Simulation summary

We ran TPSS on Y2HfGeO7 (Cm) and found that its calculated min. direct gap is 4.733 eV.
When the (100) face of TaAlO4 (I-4m2) (7.6 Å film) is calculated with HSE06@PBE, the calculated min. direct gap is 5.303 eV.
When a (100) slab of ZrO2 (about 9 Å thick, with Hf for the outermost Zr) is calculated with HSE06@PBE, the calculated min. direct gap is 5.072 eV.
We ran DFT-LDA on the (11-20) face of In3AsSb2 (P3m1) (9.0 Å film) and found that its calculated min. direct gap is 0.756 eV.
We ran DFT-LDA on the (11-20) face of VGaC2 (R3m) (9.9 Å film) and found that its calculated min. direct gap is 0.682 eV.
When the (11-20) surface of rhombohedral CsGeCl3 (R3m) (7.7 Å film) is calculated with GLLB-SC, the calculated min. direct gap is 5.021 eV.
When the (11-20) face of h-WO3 (P6/mmm) (8.6 Å film) is calculated with BLYP, the calculated min. direct gap is 0.702 eV. When bulk WO3 (P21/c) is measured, the smallest direct gap is 3.5 eV (direct optical gap, photoelectrochemical).
We ran HSE06@PBE on the (10-10) face of LuF3 (P-3m1) (10.1 Å film) and found that its calculated min. direct gap is 9.275 eV.
We ran PBE0@PBE on the (100) face of AlInO3 (C2/m) (6.3 Å film) and found that its calculated min. direct gap is 4.994 eV.
We ran PBE0@PBE on beta-GaSe and found that its calculated min. direct gap is 2.300 eV. Experimentally, GaSe (P63/mmc) has a smallest direct gap of 1.97 eV (powder, diffuse reflectance).
When SnSiO4 (P-42_1m) is calculated with GGA-PBEsol, the calculated min. direct gap is 2.022 eV.
When AlAuSe2 (Pmn2_1) is calculated with GLLB-SC, the calculated min. direct gap is 0.948 eV.
When a sheet of PbSnO2 (P21/m) (1 layer) is calculated with HSE06@PBE, the calculated min. direct gap is 3.540 eV.
When the (100) face of tetragonal HfO2 (12.4 Å film) is calculated with HSE06@PBE, the calculated min. direct gap is 5.295 eV. Experimentally, bulk HfO2 (monoclinic, P21/c) has a smallest direct gap of 5.61 eV (powder, 300 K, diffuse reflectance).
When a 2D sheet of GeTe (Ibam) (1 layer) is calculated with HSE, the calculated min. direct gap is 1.079 eV.
We ran HSE on a (110) slab of InAs (about 11 Å thick, with P for the outermost As) and found that its calculated min. direct gap is 1.312 eV.